DFT results

crystal & space group & case & method & result & expt. \\
\hline
Co3PtC & #221 & - & r²SCAN & maximum on-site magnetic moment 1.72 Bohr magnetons; μ_0M_s 1.20 T; magnitude of the spin polarization at the Fermi level 53 %; energy by which FM order is favored over the best competing order 66 meV per magnetic atom & - \\
BaSrBiTaO6 & #7 & N-on-O substitution (N_O) & the study of a defect (r2SCAN, against HSE06's band edges) & formation energy of the defect with the Fermi level at mid-gap, under growth conditions that favour it 2.46 eV & - \\
LiMgGa3SiTe2Se6 & #1 & - & r2SCAN+rVV10 & formation enthalpy -0.76 eV atom⁻¹ & - \\
CsSc2Zr14Ga4Si10Sb2 & #65 & - & r²SCAN & atomic volume 19.8 Å³ per atom & - \\
PtP4F12 & #217 & - & HSE06+D3 & computed E_gap 6.43 eV & - \\
Mg15SnAs8N24 & #1 & - & r2SCANh & computed E_gap 2.29 eV & - \\
LiSrMgGaSe4 & #82 & - & r²SCAN & computed Eg (direct) 3.05 eV & - \\
MnNi2Al3 & P-3m1 & (0001) surface & r²SCAN & work function Φ 3.84 eV & - \\
calcium indium oxide & #227 & - & GGA-PBEsol & computed E_gap 2.08 eV & CaIn2O4 (orthorhombic, Pnma): band gap 3.88 eV (powder, diffuse reflectance) \\
CdBe3S4 & #4 & - & r2SCAN+rVV10 & atomic volume 16.5 Å³ per atom & - \\
AlTe & P-3m1 & (0001) surface & r2SCAN+rVV10 & surface energy per unit area 0.11 J m-2 & - \\
Bi2Se3 & P63mc & - & vdW-DF3-opt2 & mass per unit volume 7.48 g/cm3; energy relative to the most stable decomposition products -65 meV per atom & Bi2Se3 (R-3m): density 7.51 g/cm³ (298 K) \\
Ca6Cu22In & #225 & - & r²SCAN & mass per unit volume 6.35 g/cm3; energy relative to the most stable decomposition products 38 meV per atom; crystal binding energy relative to isolated atoms 3.58 eV atom⁻¹; electronic density of states at the Fermi level N(EF) 0.30 per eV per atom & - \\
Ti6NiPd & #210 & - & r²SCAN & formation enthalpy -0.26 eV atom⁻¹ & - \\
LiHf2S3 & #70 & - & r²SCAN & formation enthalpy -1.58 eV atom⁻¹ & - \\
rubidium hexafluoroarsenate(V) & #166 & - & r²SCAN & elastic shear modulus 8 GPa; elastic modulus (E) 20 GPa & - \\